Computed values

1. Sn₃Ge₃P₅N₃ in P6̄: DFT-r2SCAN DOS near E_F (about ±0.4 eV) 0.171 states/eV per atom
2. Sb2GaAs3 in P3m1: WC DOS near E_F (about ±0.4 eV) 0.297 states/eV per atom
3. rocksalt tantalum(IV) carbide: DFT (LDA) density 14.90 g/cm^3, average distance from each atom to its closest neighbor 2.207 angstrom, lattice constant a 4.414 angstrom, ⟨d⟩ from the Ta site to its 6 NNs 2.207 angstrom [measured: density = 14800 kg/m³ (rock salt), a = 4.445 Å (X-ray diffraction)]
4. ordered MoTiSi₁.₅Ge₀.₅ in Pm: DFT-PBEsol ⟨d⟩ from the Mo site to its 12 NNs 2.757 angstrom
5. In2GaN3 in P3m1: optB88-vdW (remark: doubtful: it includes the strain energy of another functional's geometry) ΔE_f -0.13 eV atom⁻¹
6. GeY₂Sb₂Te₇ in P3m1, -3% equibiaxial strain in (0001): DFT (LDA) calculated minimum direct energy gap 0.666 eV
7. Ga2TiO5 in C2/c, +1.6% uniaxial strain along [010]: DFT-PBE strain-induced change in total energy 1.707 meV atom⁻¹, uniaxial stress (tension positive) 3.401 GPa
8. TlBi2 in P6/mmm: PET-OMAD-S (machine-learned potential) mean atomic volume 30.4 Å³/atom
9. Ti2N2O in Cmc21, +1.5% uniaxial strain along [100]: DFT (LDA) strain-induced change in total energy 1.216 meV atom⁻¹, uniaxial stress (tension positive) 1.667 GPa
10. ordered InP₀.₅Sb₀.₅ in P3m1: optB88-vdW bulk modulus B 44 GPa
11. HFeSe2 in Cmcm: WC magnetic moment 0.24 μB/atom
12. magnesium dioxide in Pa3̄: HSE06@PBE calculated band-gap energy 6.14 eV [measured: MgO2 (Pa-3): optical gap = 4.41 eV (nanostructure, UV-Vis absorption)]
13. matlockite-type BaFCl: DFT-r2SCAN melting temperature 1196 K [measured: melting point = 1281 K (PbFCl type)]
14. RbAgFeO₂ in Cccm: PBE+U mean atomic volume 17.9 Å³/atom
15. CaNi5 in P6/mmm: DFT-PBE transverse sound velocity v_t of the polycrystalline aggregate 3.133 km/s, Debye temperature from elastic constants 432.7 K
16. orthorhombic lanthanum scandium oxide: DFT-r2SCAN (remark: without LO-TO splitting) highest-frequency Γ mode without LO–TO splitting 669 cm-1
17. L10 iron platinum in P4/mmm, 5 GPa: vdW-DF2 magnetic moment 1.63 μB/atom [measured: FePt (P4/mmm) at ambient pressure: net moment = 1.7 μB/atom]
18. tantalum(III) nitride in P6₃/mmc: optB88-vdW bulk modulus B 329 GPa [measured: TaN (phase not stated): bulk modulus = 288 GPa]
19. Cu₃Se₂Te in P3m1, -1% equibiaxial strain in (0001): DFT-PBEsol lattice strain perpendicular to the (0001) planes 0.634 %
20. RuCoAl₂ in P4/mmm, -0.8% equibiaxial strain in (001): SevenNet-l3i5 (machine-learned potential) mean atomic volume 12.6 Å³/atom
21. ordered In₀.₅Al₀.₅Sb in P6̄m2: DFT-PBEsol density 5.204 g/cm^3, average distance from each atom to its closest neighbor 2.805 angstrom, lattice constant a 4.858 angstrom, c lattice constant 6.016 angstrom, ⟨d⟩ from the Sb site to its 5 NNs 2.886 angstrom
22. Au2PbPAs in Amm2: DFT-PBEsol mean atomic volume 22.4 Å³/atom
23. Hg₂V₂OF₆ in I4₁/amd: DFT-r2SCAN max. atomic spin moment m_s 2.260 μB
24. ordered Mg₀.₅Zn₀.₅Te in P3m1, +0.8% equibiaxial strain in (0001): DFT-PBEsol strain-induced change in total energy 0.879 meV atom⁻¹, average in-plane stress (tensile positive) 0.600 GPa